In experiments on CuV2O6 (triclinic, P-1), the ordered moment is 0.7 μB (for Cu, 0 K, powder neutron diffraction with NMR extrapolation). According to B3PW91, orthorhombic copper metavanadate (space group Amm2) has a highest spin magnetic moment among all atomic sites of 0.732 Bohr magnetons. Experiment gives UPtGa5 (P4/mmm) an ordered moment of 0.24 μB (for U, neutron diffraction). At the HSEsol level, UPtGa5 (space group P4/mmm) (remark: doubtful) shows a highest spin magnetic moment among all atomic sites of 1.881 Bohr magnetons. At the mBEEF level, orthorhombic Rh13Cr3 (space group Amm2) (at 8 GPa) (remark: doubtful) shows a highest spin magnetic moment among all atomic sites of 2.544 Bohr magnetons. According to r2SCANh, LiY2RuO6 (space group C2/m) has a highest spin magnetic moment among all atomic sites of 2.136 Bohr magnetons. According to r2SCAN meta-GGA, Cu4CoSn2S7 (space group C2) (remark: not the ground state) has a highest spin magnetic moment among all atomic sites of 2.291 Bohr magnetons. As measured, unstrained Y2Ru2O7 (cubic pyrochlore, Fd-3m) has an ordered moment of 1.36 μB (for Ru, neutron powder diffraction). According to HSE06 hybrid DFT, Y2Ru2O7 (space group Fd-3m) (-1% uniaxial strain along [001]) (remark: doubtful: the cells may be in different spin or electronic states, so their differences needn't come from the stated change) has a highest spin magnetic moment among all atomic sites of 0.065 Bohr magnetons. In the lab, MgV2O4 (I41/amd) shows an ordered moment of 0.7 μB (for V, neutron diffraction). At the BLYP level, MgV2O4 (space group I41/amd) shows a highest spin magnetic moment among all atomic sites of 1.565 Bohr magnetons. According to HSE06+D3(BJ), trigonal VZr2S4Se2 (space group P3m1) has a highest spin magnetic moment among all atomic sites of 1.304 Bohr magnetons. According to r2SCAN+D3(BJ), orthorhombic copper germanate (space group Pmma) (+3% shear strain between [001] and [100]) has a highest spin magnetic moment among all atomic sites of 0.691 Bohr magnetons, a ΔE vs. the undeformed cell of 0.879 meV/atom and a τ of 0.869 GPa. At the optB86b-vdW level, monoclinic Ge2MnSe4 (space group C2/m) (spins parallel) shows a highest spin magnetic moment among all atomic sites of 2.811 Bohr magnetons. At the r2SCAN meta-GGA level, tetragonal NiAg9Ta2 (space group P4/mmm) (on the lattice of Ta2Pt9Ni) (remark: doubtful) shows a highest spin magnetic moment among all atomic sites of 1.129 Bohr magnetons. According to HSE06 hybrid DFT, rhombohedral Cr2Sr3S8 (space group R-3m) has a highest spin magnetic moment among all atomic sites of 1.736 Bohr magnetons.